Calculated properties

Q: What does DFT-r2SCAN give for Fe5Ga10Ge (P2/m)?
A: The crystallographic density D$_{x}$ is 7.02 g/cm³ and the cohesive energy of the solid is 3.49 eV atom⁻¹.

Task: estimate the DFT-r2SCAN result for the (12$\bar{3}$2) face of TaNb$_{6}$Al (R$\bar{3}$m, no. 166).
Answer: surface formation energy 2.46 J m-2

Task: estimate the r2SCAN, at 300 K with vibrations result for MgCu$_{9}$Sn$_{2}$ (P$\bar{4}$m2, no. 115).
Answer: equilibrium volume at 300 K (r2SCAN + phonons) 14.09 A^3/atom

Task: estimate the DFT-PBEsol result for Sc$_{3}$TiPt$_{4}$ (Im$\bar{3}$m, no. 229).
Answer: average volume per atom 16.8 A^3/atom

Q: What does DFT-HSE06 give for CaMg$_{4}$SnBi$_{2}$ (R$\bar{3}$m, no. 166)?
A: The average volume per atom is 28.5 A^3/atom.

Q: What does r2SCAN+rVV10 give for Cs$_{2}$Cd$_{3}$SnSe$_{6}$ (C2/c, no. 15)?
A: The compression modulus is 27 GPa.

Task: estimate the phonons alone in r2SCAN, at 300 K result for CaPrSe2 (P4/mmm) (spin-orbit: if heavy).
Answer: resistivity due to electron-phonon scattering at 300 K 22.88 uOhm cm and electron MFP at 300 K (r²SCAN, incl. SOC correction if any) 9.2 nm

Q: What does r2SCAN+rVV10 give for RbSbS$_{2}$ (C2/c, no. 15)?
A: The average volume per atom is 31.6 A^3/atom.
In the lab, RbSbS2 (P1) shows a volume of 29.52 Å³/atom (diffraction).

Q: What does DFT-r2SCAN give for the (01$\bar{1}$1) face of BaMg$_{2}$N$_{2}$ (P$\bar{3}$m1, no. 164)?
A: The surface formation energy is 0.58 J m-2.

Task: estimate the DFT-PBEsol result for CuBe$_{2}$AlO$_{4}$ (P$\bar{3}$m1, no. 164).
Answer: PBEsol orientation-averaged coefficient of linear thermal expansion α at 300 K in the full quasiharmonic approximation 6.2 ppm/°C and proportion of the positive thermal expansion contribution cancelled by negative-Grüneisen phonons at 300 K in PBEsol 0.00 %

Q: What does r2SCAN, from the optical spectrum give for NaCu2 (Fd-3m)?
A: The free-carrier plasma frequency ω$_{p}$ is 5.87 eV.

Q: What does r2SCAN+U give for the (010) face of LiFe$_{2}$GaRh$_{2}$O$_{8}$ (P2$_{1}$2$_{1}$2$_{1}$, no. 19) (remark: may be polar)?
A: The surface formation energy is 1.63 J m-2.

Q: What does r2SCAN+rVV10 give for Be5Se4S (R3m)?
A: The compression modulus is 84 GPa.

Q: What does r2SCAN+rVV10 give for Cu4Se3S (P3m1)?
A: The crystallographic density D$_{x}$ is 5.75 g/cm³, the formation energy with respect to competing phases is 100 meV/atom, the cohesive energy of the solid is 3.58 eV atom⁻¹ and the D(E$_{F}$) is 0.61 per eV per atom.

Task: estimate the r2SCAN+rVV10 result for CsYZnS$_{3}$ (Cmcm, no. 63).
Answer: ω$_{max}$(Γ) without LO-TO splitting 324 1/cm, frequency of the most intense IR-active mode 197 1/cm, strength of the most intense infrared absorption line normalised to the summed strength of all lines 41 %, integrated molar absorption coefficient of the strongest IR line 810 km/mol per formula unit and total IR intensity per unit volume 12.22 km/mol per Å³

Task: estimate the revTPSS result for ZrRuRhGa (F$\bar{4}$3m, no. 216).
Answer: crystallographic density D$_{x}$ 9.98 g/cm³ and D(E$_{F}$) 0.07 per eV per atom

Q: What does Boltzmann equation in r2SCAN give for Ru$_{2}$InGa$_{4}$Al (Pnnm, no. 58) (temperature: 300)?
A: The directionally averaged lattice thermal conductivity κ$_{L}$ at 300 K from the r2SCAN phonon BTE is 2.49 W m-1 K-1, the minimum over directions of the lattice thermal conductivity κ$_{l}$ at 300 K from r2SCAN Boltzmann transport is 2.36 W m-1 K-1, the max/min LTC anisotropy at 300 K (DFT-r2SCAN + BTE) is 1.15, the average relative linewidth ⟨Γ/ω⟩ at 300 K from the r2SCAN phonon Boltzmann equation is 2.37 % and the wave-like tunneling fraction of the lattice thermal conductivity at 300 K from the Boltzmann transport equation with r2SCAN is 11.74 %.

Task: estimate the r2SCAN+rVV10 result for Sr$_{4}$SnTe$_{5}$ (R$\bar{3}$m, no. 166).
Answer: average volume per atom 36.1 A^3/atom

Q: What does DFT-r2SCAN give for Cd2TeO5 (Cmcm)?
A: The average volume per atom is 14.5 A^3/atom.

Task: estimate the r2SCAN, harmonic result for Tb$_{11}$CdAuGe$_{11}$O$_{42}$ (P$\bar{3}$m1, no. 164) (element: Ge).
Answer: r2SCAN wavenumber of the lowest Γ-point optical phonon (negative when imaginary) 56 1/cm, r2SCAN maximum zone-center phonon frequency without the nonanalytic correction 778 1/cm, lowest cell-doubling phonon frequency (r2SCAN, negative if imaginary) 35 1/cm, largest imaginary phonon frequency (r2SCAN, given as negative, 0 if none) 0 1/cm, max. phonon freq. (r2SCAN) 780 1/cm and centre of gravity of the r²SCAN vibrational density of states 374 1/cm

Task: estimate the DFT-HSE06 result for CrNb$_{2}$O$_{6}$ (P4$_{2}$/mnm, no. 136).
Answer: calculated electronic band gap 0.93 eV

Q: What does DFT-r2SCAN give for Sn4Sb (C2/m)?
A: The net magnetization is 0.00 μ_B/atom.

Q: What does DFT-r2SCAN give for Nb$_{3}$W (Pmma, no. 51)?
A: The average volume per atom is 17.3 A^3/atom.

Q: What does DFT-HSE06 give for CuSbTeS (Pnma, no. 62)?
A: The net magnetization is 0.00 μ_B/atom.

Task: estimate the DFT-HSE06 result for zircon-type ScPO$_{4}$ (I4$_{1}$/amd, no. 141).
Answer: calculated direct band gap 6.99 eV

Q: What does r2SCAN+rVV10 give for the (111) face of Cs$_{3}$(P$_{2}$O$_{2}$F$_{10}$)(PF$_{6}$) (P$\bar{1}$, no. 2)?
A: The surface formation energy is 0.21 J m-2.

Q: What does r2SCAN+rVV10 give for the (10$\bar{1}$2) face of MgTeS$_{3}$ (P6$_{3}$, no. 173)?
A: The surface formation energy is 0.47 J m-2.

Q: What does DFT-r2SCAN give for Sn$_{2}$Sb (R$\bar{3}$m, no. 166)?
A: The average volume per atom is 34.5 A^3/atom.

Task: estimate the HSE06+D3 result for RbZn$_{2}$N$_{2}$O$_{2}$F$_{7}$ (C2/m, no. 12).
Answer: calculated electronic band gap 3.50 eV

Q: What does DFT-PBEsol give for the (20$\bar{1}$) face of Ca$_{2}$Mo$_{2}$C$_{3}$ (C2/m, no. 12)?
A: The surface formation energy is 1.22 J m-2.

Task: estimate the Boltzmann equation in PET-MAD, on a structure that the potential relaxed and DFT didn't result for Cs$_{7}$Pb$_{7}$BiO$_{12}$ (R3, no. 146) (temperature: 300).
Answer: phonon ⟨Γ/ω⟩ at 300 K (MLIP, BTE) 9.68 %

Task: estimate the DFT-r2SCAN result for Li$_{3}$GeSb$_{3}$Te$_{7}$ (R3, no. 146).
Answer: average volume per atom 29.0 A^3/atom